Calculated properties

Mn3Fe2Co2 [Fmmm] (+1.6% axial strain in the [001] direction) was studied in GGA-PBEsol, where its volume equals 11 Å³ per atom.
Within LDA, Ti3Al [Pm-3n] is found to have a volume of 16 Å³ per atom. As measured, Ti3Al (P63/mmc) has a volume of 16.72 Å³/atom (300 K, diffraction).
In3N2Sb [P31m] (+1% axial strain in the [0001] direction) was studied in r²SCAN, where its volume equals 21 Å³ per atom.
Within GGA-PBEsol, K2Cd2STeSe [Cm] is found to have a volume of 31 Å³ per atom.
Ag2ZnGeTe4 [I-42m] was studied in r²SCAN, where its volume equals 31 Å³ per atom.
Within GGA-PBEsol, BaCaTi2O6 [Pmm2] (biaxially strained by +2.4% in the (100) plane) is found to have a volume of 12 Å³ per atom.
Within GGA-PBEsol, BaPbMo2O8 [I-4] is found to have a volume of 16 Å³ per atom.
Rh2NiPtAl4 [Amm2] (P = 10 GPa) was studied in PET-OMAD-S (machine-learned potential), where its volume equals 13 Å³ per atom.
Within GGA-PBEsol, cubic perovskite BTO is found to have a volume of 13 Å³ per atom. Measurements on BaTiO3 (Pm-3m) find a volume of 12.86 Å³/atom (diffraction).
Sc6In2CN [P4/mmm] was studied in MS1, where its volume equals 18 Å³ per atom.
Within r²SCAN, Mo2ZnO4 [Fd-3m] (-0.75% axial strain in the [110] direction) is found to have a volume of 11 Å³ per atom.
Within rev-vdW-DF2, Sn2SSeTe2 [P3m1] is found to have a volume of 28 Å³ per atom.